First-principles data

crystal	symmetry	method	result	observed
C40 chromium disilicide	-	r²SCAN	single-crystal elastic constant C11 452 GPa; single-crystal elastic constant C12 71.2 GPa; single-crystal elastic constant C13 112 GPa; single-crystal elastic constant C33 455 GPa; single-crystal elastic constant C44 169 GPa	C11 = 372.2 GPa (single crystal), C12 = 45.3 GPa (single crystal), C13 = 82.6 GPa (single crystal), C33 = 385.2 GPa (single crystal), C44 = 149.1 GPa (single crystal)
LaAl₄Am₃O₁₂ (lanthanum aluminum americium oxide)	C2	r2SCAN shifted to the HSE06 gap	refractive index at 45° from [001] at a wavelength of 589 nm 2.13; refractive index nb at 589 nm 2.15; principal refractive index at 589 nm (26° from a) 2.31	-
Ba-Sr-Ca-Au compound BaSrCaAu₂	C2/m	r²SCAN	single-crystal elastic constant C46 -0.4 GPa	-
Ag6MnF12	R-3	HSE	calculated energy band gap 0.00 eV	-
Y-Cu compound Y₃Cu₂	P4/mbm	r²SCAN	spectral extent of optical hyperbolicity 0.00 eV; mean interband ε″ (800–2500 nm) 36	-
Ba-Sn-Bi compound Ba₄SnBi₄	P4₂/nmc	r2SCAN+rVV10	EFG tensor eigenvalue Vzz for Ba -3.46 ×10²¹ V/m²; asymmetry parameter of the electric field gradient at Ba 0.55; magnitude of the Ba quadrupole coupling constant 19.8 MHz; position of the highest-frequency peak in the barium NQR spectrum 10.4 MHz; EFG tensor eigenvalue Vzz for Sn -0.10 ×10²¹ V/m²; asymmetry parameter of the electric field gradient at Sn 0.00	-
Li2NiO2	P-3m1	r2SCAN+U	K/G 1.55; speed of longitudinal sound waves 7.58 km/s; transverse wave speed cT 4.47 km/s; average speed of sound 4.95 km/s; T_Debye 728 K; minimal lattice thermal conductivity (k_min) 2.2 W/m-K	-
La-Rh-In compound LaRh₂In₅	Immm	r²SCAN	formation energy per atom -0.55 eV per atom	-
BeP2O6	C2221	r²SCAN	hole effective mass along [001] 3.7 m_0; hole effective mass along the a axis 3.8 m_0; hole effective mass along the b axis 4.4 m_0	-
Hf-Zr-Al-Bi compound Hf₃Zr₃AlBi₂	P6̄2m	r²SCAN	mean interband ε″ (800–2500 nm) 31	-
Y₃MgRhIr₂In₂	Amm2	r²SCAN	Fermi-level DOS projected onto Y 4d orbitals (per eV per Y atom) 0.68; Fermi-level DOS projected onto Rh 4d orbitals (per eV per Rh atom) 0.48; Fermi-level DOS projected onto Ir 5d orbitals (per eV per Ir atom) 0.38; Fermi-level DOS projected onto In 5s orbitals (per eV per In atom) 0.042; Fermi-level DOS projected onto In 5p orbitals (per eV per In atom) 0.62	-
Y-Mg-Cu-Ga compound YMgCu₂Ga₂	P3̄m1	r²SCAN	bulk resistivity times mean free path along the axis where the product is largest 14.4 ×10⁻¹⁶ Ω m²	-
La2Pd6P	R-3m	r²SCAN	number of electrons in occupied 3p states per P atom 3.6; normalized first moment of the occupied P 3p projected density of states about EF -4.61 eV	-
C₆H₂₀Cl₄N₄	C2/m	r2SCAN+rVV10	conduction-band effective mass 4.60 m_0	-
K₂Ge₂Se₅	P2₁/m	r2SCAN+rVV10	energy above the hull (EAH) 0.0 meV per atom; E_coh 3.40 eV per atom; calculated density 3.61 g/cm^3	K2Ge2Se5 (monoclinic, second modification): density = 3.669 g/cm³ (100 K, X-ray density)
MgVP₂O₇	P2₁/c	r2SCAN+U	highest spin moment in any atom-centred sphere 2.28 μB; relative energy of the lowest-lying non-altermagnetic spin structure (lowest altermagnet taken as zero) -4.7 meV per magnetic atom	-